First-principles data

Compound & Space group & experiment & Method & Remark & Result \\
\hline
Rb2PbCl2F4 & I4/mmm & - & DFT-r2SCAN & - & bulk modulus K 16 GPa \\
Pd4Pt3Cu4 & C2/m & - & DFT-r2SCAN & - & average energy of the filled Cu d states -2.21 eV \\
ErWB$_{2}$ & Pnma & - & DFT-PBE & - & volumetric mass density 11.91 g/cm³; decomposition energy ΔE$_{d}$ (compound minus competing phases) 61 meV/atom; total density of states (TDOS) at E$_{F}$ 0.45 per eV per atom \\
Ca$_{2}$LaNbO$_{6}$ & P2$_{1}$ & - & DFT-HSE06 & - & calculated band-gap energy 5.26 eV \\
SrZnSi & P6$_{3}$/mmc & - & DFT-r2SCAN & - & formation energy from the elements -0.52 eV per atom \\
brownmillerite-type Ca$_{2}$Al$_{2}$O$_{5}$ & - & - & DFT-r2SCAN & - & average volume per atom 11.3 Å³/atom \\
RuOF$_{3}$ & C2 & - & DFT-r2SCAN & - & formation energy from the elements -1.70 eV per atom \\
KLiSiF$_{6}$ & P312 & - & DFT-r2SCAN & - & volumetric mass density 2.57 g/cm³; decomposition energy ΔE$_{d}$ (compound minus competing phases) 9 meV/atom; cohesive energy 4.77 eV per atom \\
Mn$_{4}$F$_{15}$ & C2 & - & r2SCAN+rVV10 & the magnetic order is undecided & max. atomic moment 2.89 μ_B; saturation magnetic polarisation J$_{s}$ 0.68 T; energy gain of the FM state over the most stable alternative spin configuration 0.0 meV per magnetic atom \\
Ra$_{2}$GaO$_{3}$Cl & P4/nmm & - & DFT-r2SCAN & - & magnetization M 0.00 μB per atom \\
Tl$_{2}$Ag$_{3}$InTe$_{4}$ & P2$_{1}$/m & - & r2SCAN+rVV10 & - & volumetric mass density 7.46 g/cm³; decomposition energy ΔE$_{d}$ (compound minus competing phases) 42 meV/atom; cohesive energy 2.94 eV per atom \\
Li$_{2}$MnOS & I2$_{1}$2$_{1}$2$_{1}$ & - & a test of r2SCAN's magnetic order (no splitting calculated) & - & mean altermagnetic spin-splitting energy calculated with the HSE06 hybrid functional 0.000 eV \\
Li3Al2(PO4)3 & P1 & - & DFT-r2SCAN & - & average volume per atom 12.2 Å³/atom \\
Bi$_{2}$MgI$_{2}$ & R$\bar{3}$m & - & r2SCAN+rVV10 & - & formation energy from the elements -0.68 eV per atom \\
Fe$_{2}$AuF$_{3}$ & Imm2 & - & a study of an altermagnet's splitting in HSE06 (with r2SCAN+U's k-mesh correction) & - & mean altermagnetic spin-splitting energy calculated with the HSE06 hybrid functional 0.026 eV \\
ScBe$_{2}$C$_{2}$ & P$\bar{3}$m1 & - & DFT-r2SCAN & - & volumetric mass density 3.17 g/cm³; decomposition energy ΔE$_{d}$ (compound minus competing phases) 72 meV/atom; total density of states (TDOS) at E$_{F}$ 0.34 per eV per atom \\
LiN & Immm & - & DFT-r2SCAN & - & volumetric mass density 1.93 g/cm³; cohesive energy 3.52 eV per atom \\
Ni$_{2}$MnGa & I4/mmm & Ni2MnGa (Fm-3m): formation enthalpy -119.2 kJ/mol (298 K, direct reaction calorimetry) & DFT-PBE & - & formation energy from the elements -0.28 eV per atom \\
TiBeSi & P6$_{3}$/mmc & - & DFT-PBE & - & average volume per atom 12.7 Å³/atom \\
Pt$_{2}$Ga$_{3}$ & P$\bar{3}$m1 & - & DFT-r2SCAN & - & formation energy from the elements -0.64 eV per atom \\
Cs$_{3}$Co$_{2}$Fe$_{2}$O$_{8}$ & P1 & - & r2SCAN+U & - & average volume per atom 19.0 Å³/atom \\
Cs$_{4}$FeCr$_{3}$O$_{8}$ & P$\bar{4}$ & - & r2SCAN+U & - & volumetric mass density 4.88 g/cm³; total density of states (TDOS) at E$_{F}$ 0.09 per eV per atom \\
TiPdSn & P6$_{3}$/mmc & - & DFT-r2SCAN & - & volumetric mass density 8.54 g/cm³; decomposition energy ΔE$_{d}$ (compound minus competing phases) 92 meV/atom; cohesive energy 4.56 eV per atom; total density of states (TDOS) at E$_{F}$ 0.58 per eV per atom \\
CoSn(BO$_{3}$)$_{2}$ & R$\bar{3}$ & - & DFT-HSE06 & - & HSE06 band gap 4.47 eV \\